Calculated properties

LiMn2O4 [P4332, No. 212], double counting: following, bands: pbesol, kelvin: 600 by PBEsol+DMFT at 600 K, paramagnetic -> gap of the paramagnet by DMFT 2.4 eV, paramagnet's largest lasting local moment along one axis by DMFT 4.80 μB, largest instantaneous local moment along one axis by DMFT 4.79 μB; vs observed: LiMn2O4 (Fd-3m): band gap = 1.2 eV
YScO2(O2) [P-1] by DFT-r2SCAN -> density 4.68 g/cm³, energy above competing phases 64 meV/atom